Calculated properties

At the r²SCAN level, ZrTiC2 (#123) shows a ΔEf of -1.0 eV atom⁻¹.

According to r²SCAN, TiSiC2 (#156) has a ΔEf of -0.3 eV atom⁻¹.

According to WC, enargite-type Cu3PS4 (remark: doubtful: it includes the strain energy of another functional's geometry) has a ΔEf of -0.3 eV atom⁻¹.

At the DFT-LDA level, MoSn2Te6 (R-3) shows a ΔEf of -0.1 eV atom⁻¹.

At the GGA-PBE level, SnGeSi2O8 (P2/m) shows a ΔEf of -2.0 eV atom⁻¹.

According to GGA-PBE, Sn2GeSi5 (#25) (remark: doubtful: it includes the strain energy of another functional's geometry) has a ΔEf of 0.1 eV atom⁻¹.

According to MACE-MPA-0 (machine-learned potential), Cu8SbAs3 (Amm2) has a ΔEf of 0.0 eV atom⁻¹.

Experiment gives TiZrO4 (orthorhombic alpha-PbO2 type, disordered, Pbcn) a formation enthalpy of -2015 kJ/mol (powder, 298 K, oxide-melt solution calorimetry with tabulated oxide enthalpies). According to GGA-PBE, TiZrO4 (#65) has a ΔEf of -3.2 eV atom⁻¹.